compound; space group; functional; computed bandgap energy [eV]; lab value
Al(HPO4)(H2PO4)·H2O; P21/c, No. 14; HSE06; 7.74; -
BiIn2Te4; I4/m, No. 87; HSE06; 0.95; -
Tc2Br8F; P-1, No. 2; r²SCAN+rVV10; 0.00; -
Na3Ca2OsO6; C2/m, No. 12; HSE06; 2.95; -
SrMgGe2O6; C2/c, No. 15; HSE06; 5.21; -
C14H16CuN6S2; Cmc21; HSE06; 3.16; -
MgHfTeO6; P-31c, No. 163; HSE06; 4.74; -
TlGe2Se4; Cm, No. 8; r²SCAN+rVV10; 1.38; -
Cr2V4O13; P21/c; r²SCAN+U; 2.19; Cr2V4O13 (P21/c): band gap = 2.52 eV (film, UV-vis spectroscopy)
C24H26Cl14N4Si; C2/m, No. 12; r²SCAN+rVV10; 2.93; -
CeTh2PuS4; P2/m, No. 10; HSE06; 0.00; -
Mg2ScUO6; R3, No. 146; HSE06; 4.02; -
CsTlVS3; P-1, No. 2; HSE06; 1.90; -
Mn2F7; P-1, No. 2; HSE06; 4.22; -
UO2Cl2·H2O; P21/m, No. 11; HSE06; 4.23; -
Hg2NBr; P63/mmc; HSE06; 2.15; -